According to HSE06, K2SeS2 [No. 4] has a computed direct gap E_g^dir of 2.19 eV.
At the r2SCAN level, TiO2-II [No. 60] shows a computed direct gap E_g^dir of 3.08 eV. Experiment gives TiO2 (anatase, I41/amd) a smallest direct gap of 3.98 eV (experiment quoted from earlier work).
At the HSE06 level, SrSiN2 [No. 227] shows a computed direct gap E_g^dir of 1.32 eV. In experiments on SrSiN2 (P21/c), the band gap is 4.2 eV (powder, diffuse reflectance).
According to HSE06, Li4NF [No. 166] has a computed direct gap E_g^dir of 1.94 eV, a crystal density of 1.70 g/cm^3 and a ΔE vs. competing phases of 92 meV/atom.
At the HSE06 level, CsAg2GaF6 [No. 146] shows a computed direct gap E_g^dir of 3.69 eV.
According to HSE06, Cu2GaAlSe4 [No. 121] has a computed direct gap E_g^dir of 1.37 eV.
At the HSE06 level, Sb2PoTe2 [No. 166] shows a computed direct gap E_g^dir of 0.13 eV.
At the HSE06 level, FeSbO4 [Pnc2] shows a computed direct gap E_g^dir of 3.66 eV.
At the HSE06 level, AgInTeSe [I212121] shows a computed direct gap E_g^dir of 0.93 eV.
At the HSE06 level, Cs3AlO3 [No. 12] shows a computed direct gap E_g^dir of 4.31 eV.
According to r2SCAN+U+rVV10, Na3MnThCl9 [No. 150] has a computed direct gap E_g^dir of 4.24 eV.
At the HSE06 level, TlF [No. 57] shows a computed direct gap E_g^dir of 4.49 eV and a crystal density of 7.34 g/cm^3. In experiments on it, the density is 8.23 g/cm³ (277 K).